monoclinic Ag3 Au1 F6 (P2_1/c) / r2SCAN / ΔHf: -1.19 eV/atom
rhombohedral B2 Ba1 O6 Ru1 (R-3c) / r2SCAN / average Bader charge of Ba: 1.68 e / average Bader charge of Ru: 2.00 e / average Bader charge of B: 2.41 e / average Bader charge of O: -1.42 e
SrNiPdIn5 (Imm2) / r2SCAN / unscreened free-electron (Drude) plasma energy: 4.53 eV / smallest principal Drude plasma energy ħω_p: 4.04 eV / lowest-energy plasmon: 11.50 eV / localized surface plasmon resonance quality factor −ε1/ε2 at 633 nm: 0.39 / solar absorptance at zero transmittance: 35 % / luminous transmittance T_lum for a 10 nm thin film: 23 %
tetragonal Cs2 F8 Pa1 Rb1 (I-4m2) / HSE06 / computed direct gap Eg^dir: 6.76 eV / bandgap calculated with spin–orbit coupling (SOC): 6.55 eV / computed direct gap Eg,dir with spin-orbit coupling included: 6.55 eV
carlfriesite (CaTe3O8) / r2SCAN / electron effective mass for density of states calculations: 0.59 m_e / effective DOS Nc (T = 300 K): 1.1e+19 cm⁻³ / energy distance from the lowest conduction band to the next: 0.07 eV / hole effective mass: 1.2 m_e / m*_DOS,h: 6.0 m_e / effective density of states in the valence band at 300 K: 3.7e+20 cm⁻³
Y3O2F5 (Pnma) / r2SCAN / mean Y Bader volume: 12.0 Å³ / mean O Bader volume: 13.5 Å³ / mean F Bader volume: 13.3 Å³
tetragonal Fe4 Pt1 (I4/m) / r2SCAN / plasma energy: 5.82 eV / RMS Fermi velocity: 5.55 ×10⁵ m/s / figure of merit ρ0λ: 10.2 ×10⁻¹⁶ Ω m² / min. plasma freq.: 5.45 eV / highest plasma frequency ωp in any direction: 5.99 eV / ρ × λ (best axis): 10.1 ×10⁻¹⁶ Ω m²
monoclinic Ge1 Li1 O5 Ta1 (P2_1/c) / r2SCAN / closest Ge–O contact distance: 1.74 angstrom / closest Ta–O contact distance: 1.90 angstrom / closest Li–O contact distance: 1.96 angstrom
KSr2LaTe4 (P2/m) / HSE06 / computed electronic band gap: 1.65 eV
La3Au (Pnma) / r2SCAN / average Bader charge of La: 0.68 e / average Bader charge of Au: -2.05 e
cubic CuS2 (copper disulphide) (Pa-3) / HSE06 / computed electronic band gap: 0.00 eV [lab value: band gap 0 eV (a metal, no gap)]
orthorhombic Al5 Pd3 Y2 (Cmc2_1) / r2SCAN / closest Pd–Al contact distance: 2.53 angstrom / closest Y–Pd contact distance: 2.82 angstrom / closest Y–Al contact distance: 3.03 angstrom
orthorhombic Pt1 Si2 Sr1 (Cmcm) / r2SCAN (remark: metallic, and in good metals electrons carry most of the heat) / bulk/shear modulus ratio: 2.06 / P-wave velocity VP: 4.81 km s⁻¹ / S-wave velocity VS: 2.61 km s⁻¹ / mean sound velocity vm: 2.91 km s⁻¹ / characteristic Debye temperature Θ: 320 K / amorphous limit of the lattice thermal conductivity: 0.76 W/m·K
hexagonal Cu1 Mg3 Y2 (P6_3/mmc) / r2SCAN / ΔHf: -0.07 eV/atom
monoclinic CsB5O6(OH)4·2H2O (C2/c) / r2SCAN+rVV10 / bulk/shear modulus ratio: 3.22 / P-wave velocity VP: 3.97 km s⁻¹ / S-wave velocity VS: 1.86 km s⁻¹ / mean sound velocity vm: 2.09 km s⁻¹ / characteristic Debye temperature Θ: 284 K / amorphous limit of the lattice thermal conductivity: 0.89 W/m·K
trigonal Cr2 Cs1 O8 Rb3 (P-3m1) / r2SCAN / energy separation between the two highest valence bands: 0.00 eV